| Formula | Symmetry | Case | Functional | Magnetic moment [μB per atom] | measured |
|---|---|---|---|---|---|
| tetragonal NiFe | P4/mmm | on the lattice of FePt | LAK | 1.94 | unstrained Fe0.5Ni0.5 (alloy, Fm-3m): saturation moment per atom 1.69 μB (experimental value quoted from Swartzendruber et al.) |